## In4HgTe3 in Fmmm
r²SCAN results
DOS near EF (about ±0.4 eV): 0.515 states/eV per atom

## MgZn2SeTe2 in No. 71
r²SCAN results
E_form: -0.55 eV/atom

## TiAlO3 in No. 160
HSE06 results
computed band gap: 2.91 eV

## Cd2Pb3Sn3S8 in No. 25, [100] axis strained uniaxially by +1%
r²SCAN results
maximum first-shell Sn–neighbour separation r_max: 3.185 angstrom
strain averaged over the two transverse directions: -0.311 %

## Sr2Cr3As2O2 in No. 139, magnetic ordering: ferromagnetic
HSE06 results
computed band gap: 0.00 eV

## Mo5Cr in C2/m
GGA-PBEsol results
DOS near EF (about ±0.2 eV): 0.652 states/eV per atom

## BaPb4Se5 in No. 71
HSE06 results
E_form: -0.94 eV/atom

## TiCuB in No. 160
PET-OMat-S (machine-learned potential) results
remark: without LO-TO splitting
highest Γ-point phonon frequency: 959 cm^-1

## Tl3GaAlSb5 in No. 44, same cell size and shape as In3GaAlSb5
OFR2 results
DOS near EF (about ±0.2 eV): 0.043 states/eV per atom

## C8H5ClN4 in No. 2, +1% equibiaxial strain in (001)
CHGNet 0.3.0+D3(BJ) (machine-learned potential) results
atomic volume: 11.2 A^3/atom
experiment: unstrained C8H5ClN4 (P-1): volume 11.48 Å³/atom (187 K, diffraction)

## RbAuSe in No. 63, -2% equibiaxial strain in (001)
GGA-PBEsol results
remark: without LO-TO splitting
highest Γ-point phonon frequency: 235 cm^-1

## VMo2 in No. 139
MS0 results
atomic volume: 14.7 A^3/atom

## spinel MgSc2S4, [001] axis strained uniaxially by +1.5%
GGA-PBEsol results
minimum optical phonon frequency ω_min at the Γ point (imaginary modes negative): 86.16 cm^-1
orientationally averaged electronic relative permittivity εr,∞: 6.609
directionally averaged long-wavelength refractive index: 2.571

## RbMg4Sb3 in No. 123, uniaxially strained by +1% along [001], zero transverse strain
GGA-PBEsol results
average electron effective mass: 0.36 m₀

## L12 VPt3
r²SCAN results
Debye temperature derived from elastic moduli: 346.7 K

## Co3PtNi2 in No. 10
r²SCAN results
E_form: -0.04 eV/atom

## Ni2Pd2SbAs in P4mm
HSE06 results
E_form: -0.39 eV/atom

## MgZnLa2In2 in No. 12
GGA-PBEsol results
remark: doubtful: it relaxed to a cell whose proportions differ from the given one's by over 8%
atomic volume: 26.5 A^3/atom

## GdHgGa in P63/mmc
GGA-PBEsol results
atomic volume: 21.9 A^3/atom

## TlCu2BiCl6 in R-3
HSE06 results
atomic volume: 30.9 A^3/atom

## Lu2CN2O2 in P-3m1
MACE-MPA-0 (machine-learned potential) results
elastic tensor component C44: 37.68 GPa
polycrystalline Poisson's ratio ν (Hill average): 0.350

## MgGeP2 in I-42d, +3% biaxial strain in the (001) plane
HSE06 results
cell parameter a: 5.926 angstrom
cell length c: 10.16 angstrom
ρ: 2.957 g/cm^3
mean nearest-neighbour (NN) spacing: 2.395 angstrom
shortest Ge–neighbor distance in the first coordination shell: 2.335 angstrom
maximum first-shell Ge–neighbour separation r_max: 2.335 angstrom
experiment: unstrained MgGeP2 (sphalerite, F-43m): density 2.92 g/cm³ (298 K, X-ray)

## Cd5SSeTe3 in No. 8
PET-OMat-S (machine-learned potential) results
atomic volume: 32.7 A^3/atom

## Pt3S2Te2Se2, two-dimensional structure, under an in-plane biaxial strain of -1%
optB86b-vdW results
valence band maximum below the vacuum level: 5.14 eV